compound & symmetry & method & average volume per atom [Å³ per atom] & experiment \\
\hline
Heusler ScNi2Al & - & r²SCAN+rVV10 & 13.4 & - \\
Cs2Se5 & P212121 & r²SCAN+rVV10 & 34.7 & - \\
LaYPd4 & F-43m & r2SCAN & 19.4 & - \\
Na2PdC2 & P-3m1 & r²SCAN+rVV10 & 17.6 & - \\
Ti6CSe2 & C2/m & r2SCAN & 14.8 & - \\
Ba7B4S13 & C2/c & HSE06 & 26.2 & volume 25.84 Å³/atom (diffraction) \\
cryolite-type Na3CuF6 & P21/c & r²SCAN+U & 11.9 & - \\
ScZrN2 & R-3m & r2SCAN & 11.7 & - \\
RbNaTa2O6 & P4/mmm & r2SCAN & 12.7 & - \\
FeCo4Al & P3m1 & r2SCAN & 11.3 & - \\
Hf2ZrN4 & Pnma & r2SCAN & 11.6 & - \\
FeRh5Ga4 & R-3m & r2SCAN & 13.5 & - \\